Simulation summary

tetragonal Ga2Mg5Bi (I4/mmm) | HSE06 | theoretical band gap: 0.00 eV
orthorhombic IrPTe (Pmn21) | optB88-vdW | volume: 20.1 Å³ per atom
Ti2PdAg (Fm-3m) | PET-OMat-S (machine-learned potential) (remark: doubtful: the cell is unstable against strain in DFT) | elastic constant C11: 112.6 GPa | elastic constant C12: 123.1 GPa | elastic constant C44: 41.04 GPa
PtCoGeSi (Pm) | PBEsol | theoretical band gap: 0.00 eV
orthorhombic PbZrF6 (lead hexafluorozirconate) (Cmme) | optB88-vdW | hole mass (harmonic mean over directions): 0.910 m_e
tetragonal SiO2 (silica) (I41/amd), +0.5% uniaxial strain along [100] | PBEsol | energy relative to the unstrained cell: 0.178 meV/atom | uniaxial stress, positive in tension: 0.569 GPa
rhombohedral BiAlO3, -1% biaxial strain in the (11-20) plane | MS-PBEl | theoretical band gap: 3.06 eV
rhombohedral BaNiC2O6 (R-3m) | r2SCAN-L (remark: not the ground state) | net magnetic moment: 0.20 μB per atom
cubic WNi4Al (F-43m) | r2SCAN | density of states within about 0.2 eV of the Fermi level: 0.770 states/eV per atom | spin polarisation near the Fermi level: 36.73 %
orthorhombic Li2Si3O7 (lithium trisilicate) (Pbcm), +0.8% uniaxial strain along [100] | PET-OMat-S (machine-learned potential) | volume: 12.4 Å³ per atom [observed: unstrained Li2Si3O7 (Pbcm): volume = 11.95 Å³/atom (298 K, diffraction)]
trigonal Cd3Mg3SSe5 (P3m1) | M06-SX | theoretical band gap: 2.31 eV
orthorhombic KCNS (Pbcm), +2% uniaxial strain along [100] | SCAN (remark: doubtful) | mean electron effective mass: 0.86 electron masses